crystal	symmetry	system	method	remark	result	experimental value
CaMg<sub>2</sub>Cu<sub>4</sub>	#139	-	PET-OMAD-S (machine-learned potential)	-	formation energy 0.0 eV per atom	-
AuAsTe4	C2/m	-1.5% uniaxial strain along [100]	r²SCAN	-	V/N 27 A^3/atom	-
Cd4HgZnS6	P3m1	on the lattice of Cd4HgZnSe6	GGA-PBEsol	without LO-TO splitting	highest Γ-point phonon frequency 269 1/cm	-
Cd<sub>2</sub>HgZn<sub>3</sub>S<sub>6</sub>	#156	+1% biaxial strain in the (10-10) plane	Stillinger-Weber (force field)	-	V/N 22 A^3/atom	-
In4SbPBi2	I-4	+3% biaxial strain in the (001) plane, other dimensions held	r²SCAN+rVV10	-	strain energy per atom 17.86 meV/atom; average in-plane stress (σ<sub>xx</sub> + σ<sub>yy</sub>)/2 (tensile > 0) 2.659 GPa	-
Zn6Se5S	P31m	-	GGA-PBEsol	-	v<sub>L</sub> (polycrystal) 4.499 km s⁻¹; aggregate shear-wave velocity V<sub>S</sub> 2.354 km s⁻¹; θ<sub>D</sub> from elastic constants 280.3 K	-
SrZn<sub>2</sub>GaSn	#44	-	HSE06	-	electronic density of states near the Fermi level (within about 0.2 eV) 0.199 states/eV per atom	-
LaInSc<sub>2</sub>Te<sub>2</sub>	#99	-	PET-OMAD-S (machine-learned potential)	-	highest phonon frequency at q = 0 for the cell used in the calculation 261.6 1/cm	-
magnesium hexafluorotitanate	#225	-	r²SCAN	-	ε<sub>s</sub> 6	-
rhombohedral potassium niobate	-	+1% biaxial strain in the (11-20) plane	r²SCAN	-	softest optical mode frequency at q = 0 (negative if unstable) 174.9 1/cm; ⟨ε<sub>∞</sub>⟩ 4.766; long-wavelength refractive index n<sub>∞</sub> averaged over polarisation directions 2.183	unstrained KNbO3 (Amm2): electronic permittivity 4.5 (single crystal, at 1060 nm, square of refractive index at 1.06 um), refractive index 2.2 (single crystal, at 633 nm)
InAsS4	I-4	-	r²SCAN	-	a-axis length 5.839 Å; cell parameter along the c axis 9.299 Å; density ρ 3.332 g/cm³; average nearest-neighbor distance 2.230 Å	-
ZrVAg	P4/nmm	-	GGA-PBEsol	-	electronic density of states near the Fermi level (within about 0.2 eV) 0.845 states/eV per atom; shear modulus (VRH average) 34.39 GPa; Young's modulus E in the Hill approximation 94.62 GPa; C11 184.2 GPa; C12 93.26 GPa; C13 107.1 GPa	-
C<sub>2</sub>BrNO	#2	at 3 GPa	HSE06+D3	-	maximum first-shell bond length around oxygen 1.192 Å; volume change -22.24 %	-
SrCu4Ag	R3m	-	r²SCAN	-	density ρ 7.306 g/cm³; average nearest-neighbor distance 2.616 Å; a-axis length 4.984 Å; cell parameter along the c axis 14.25 Å; avg. distance from Ag to its 6 NNs 2.778 Å; avg. distance from Cu to its 6 NNs 2.581 Å	-
indium monoselenide	#12	-4.5% uniaxial strain along [001], other dimensions held	rVV10	doubtful: it relaxed to a cell whose proportions differ from the given one's by over 8%	calculated band gap 0.4 eV	unstrained InSe (layered bulk crystal, polytype not specified, R3m): band gap 1.35 eV (optical transmission)
aluminum arsenide	#136	-3.6% uniaxial strain along [110], other dimensions held	M11	-	calculated band gap 6.0 eV	unstrained AlAs (F-43m): band gap 2.15 eV (300 K)